Compound, Space group, Case, Method, Volume per atom [Å3/atom], observed
TaIrNiAl, "P4mm, tetragonal", -, DFT-r2SCAN, 14, -
NbN, P-62m, -, PET-MAD-S 1.6 (machine-learned potential), 11, NbN (Fm-3m): volume 10.47 Å³/atom (diffraction)
BeZnS2, "P-4m2, tetragonal", under uniaxial strain of -3.6% in the [100] direction, DFT (LDA), 16, -
hexagonal niobium disilicide, -, -, DFT-PBE, 15, volume 14.60 Å³/atom (diffraction)
CdZnSe2, P-4m2, -3% uniaxial strain along [001], Stillinger-Weber (force field), 25, -
strontium (Sr), "Fm-3m, cubic", -, DFT (LDA), 49, volume 56.32 Å³/atom (diffraction)
sodium hydride (NaH), "Fm-3m, cubic", -, DFT-PBE, 14, volume 14.53 Å³/atom (diffraction)
Co2ZrSi2, "I4/mmm, tetragonal", -, DFT (LDA), 13, -
Ta, Im-3m, at 8 GPa, DFT-PBE, 18, Ta (Im-3m) at ambient pressure: volume 18.06 Å³/atom (diffraction)
C15 LaPt2, Fd-3m, -, DFT-PBEsol, 19, volume 19.43 Å³/atom (diffraction)
MoSiC2, "P63mc, hexagonal", -, PET-OMat-S (machine-learned potential), 12, -
rock-salt hafnium nitride, "Fm-3m, cubic", under 10 GPa, DFT-PBE, 11, HfN (Fm-3m) at ambient pressure: volume 11.53 Å³/atom (diffraction)
BaAlGeH, "P3m1, trigonal", under uniaxial strain of +0.8% in the [0001] direction, DFT-PBE, 22, "unstrained BaAlGeH (P3m1): volume 21.32 Å³/atom (300 K, diffraction)"
GaBPSb, P3m1, -, DFT-r2SCAN, 19, -
rock-salt lanthanum antimonide, "Fm-3m, cubic", "biaxial ε_∥ = -3%, (001) plane", DFT-r2SCAN, 34, unstrained LaSb (Fm-3m): volume 34.35 Å³/atom (diffraction)
TiTaW2, "P4mm, tetragonal", -, DFT-PBEsol, 16, -
Pb2CdS3, P-3m1, -, PET-OMAD-S (machine-learned potential), 24, -
fcc rhodium, -, under 5 GPa, GFN1-xTB (tight binding), 14, Rh (Fm-3m) at ambient pressure: volume 13.75 Å³/atom (diffraction)
TiAl3-type InPd3, I4/mmm, -, DFT-PBE, 16, -
Ta2NbB6, "R-3m, rhombohedral", -, PET-OMAD-S (machine-learned potential), 9, -
rock-salt magnesium sulfide, -, under uniaxial strain of +1.5% in the [110] direction, DFT-PBE, 18, unstrained MgS (Fm-3m): volume 17.61 Å³/atom (diffraction)
wurtzite aluminum nitride, "P63mc, hexagonal", under uniaxial strain of +1.5% in the [11-20] direction, PBE+D3, 11, unstrained AlN (P63mc): volume 10.43 Å³/atom (diffraction)
HfPtSi, "F-43m, cubic", "biaxial ε_∥ = -1.5%, (111) plane", DFT-PBEsol, 18, unstrained HfPtSi (Pnma): volume 15.91 Å³/atom (diffraction)
B2 ScRu, Pm-3m, -, DFT-PBEsol, 16, volume 16.43 Å³/atom (diffraction)